Simulation summary

At the PET-OMAD-S+D3(BJ) (machine-learned potential) level, NaBiSSe [I41md, No. 109] ((110)-plane biaxial strain: -1.5%) shows a volume of 22.7 Å³ per atom.
At the SevenNet-0 (machine-learned potential) level, Sn2ZrTiO6 [I4mm, No. 107] shows a formation energy of -2.37 eV/atom.
At the LDA level, AlInN2 [Cm, No. 8] ((001)-plane biaxial strain: +0.75%) shows a CBM effective mass of 0.17 m_e.
According to PW91, Sr2CaTa3O9 [P4/mmm, No. 123] (remark: doubtful) has a density of electronic states g(E) within roughly 0.4 eV on either side of the Fermi level of 0.222 states/eV per atom.
According to PBE, spinel MnNi2O4 (remark: not the ground state) has a magnetization M of 0.98 μB/atom.
According to PBEsol, pyrochlore Pb2Ta2O7 has a theoretical direct band gap of 1.713 eV.
At the B3LYP level, B20 RuGe [P213] (remark: doubtful: the step to a band edge, which was taken from another method's bands, may not hold here) shows a theoretical Eg of 0.97 eV. In experiments on it, the band gap is 0.15 eV (B20 cubic, ceramic, electrical resistivity).
According to PET-OMat-S (machine-learned potential), Sn5Ge3Si2 [Cm, No. 8] ((001)-plane biaxial strain: +1%) has a strain energy of 1.685 meV atom⁻¹ and a direction-averaged in-plane stress σip (positive for tension) of 0.904 GPa.